DFT results

Ga3AlAs4 (P-4m2), +1% biaxial strain in the (001) plane
functional: PBE
lowest optical phonon at the zone centre (negative if imaginary): 66.44 cm⁻¹

monoclinic LiCoF₄ (P2₁/c, No. 14), uniaxial strain ε = -1% along [100]
functional: PBE
remark: not the ground state
lattice constant a: 5.474 Å
lattice constant b: 4.802 Å
lattice constant c: 5.626 Å
density: 3.487 g/cm³
mean distance to the nearest neighbour: 1.925 Å
shortest distance from F to its first shell of neighbours: 1.839 Å
measured: LiCoF4 (P21/c): a = 5.435, b = 4.653, c = 5.539 Å (170 K, neutron powder diffraction, on the paper's own axes)

DyFe3Zn2 (P6/mmm)
functional: PBE
energy of formation: -0.06 eV/atom

orthorhombic Cs₃CuCoO₄ (Cmcm, No. 63)
functional: PBE+U
lattice constant a: 6.541 Å
lattice constant b: 10.32 Å
lattice constant c: 11.36 Å

rhombohedral Sn₄S₇Se (R3m, No. 160), uniaxial ε_[11-20] = +2.4%, ε_⊥ = 0
functional: PET-OMat-S (machine-learned potential)
energy relative to the unstrained cell: 3.134 meV/atom
uniaxial stress, positive in tension: 1.624 GPa

HfMoN2 (P-6m2)
functional: r2SCAN+rVV10
density of states within about 0.2 eV of the Fermi level: 0.560 states/eV per atom

trigonal Ge₂Y₂Te₅ (P-3m1, No. 164), +3% biaxial strain parallel to (0001)
functional: rev-vdW-DF2
strain normal to the (0001) plane: -2.257 %

orthorhombic W₃MoSe₆Te₂ (Pmm2, No. 25), under +1.8% shear between [010] and [001]
functional: PBE0
theoretical smallest direct gap: 2.119 eV

rocksalt ScS, +0.75% biaxial strain parallel to (110)
functional: PET-OMAD-S (machine-learned potential)
remark: without LO-TO splitting
top optical phonon: 332 cm-1

HfZrSi2O8 (I-4)
functional: HSE06@PBE
theoretical band gap: 6.39 eV

tetragonal La₂MnSiO₆ (P4/mmm, No. 123)
functional: MACE-MPA-0 (machine-learned potential)
volume: 11.8 Å³/atom

rhombohedral Mg₅ZnS₆ (R3, No. 146)
functional: r2SCAN+D4
theoretical smallest direct gap: 3.878 eV